compound & functional & volume per atom [Å³/atom] & measured \\
\hline
vacancy-ordered double perovskite rubidium hexachlorotitanate & r2SCAN & 27.6 & volume = 27.13 Å³/atom (diffraction) \\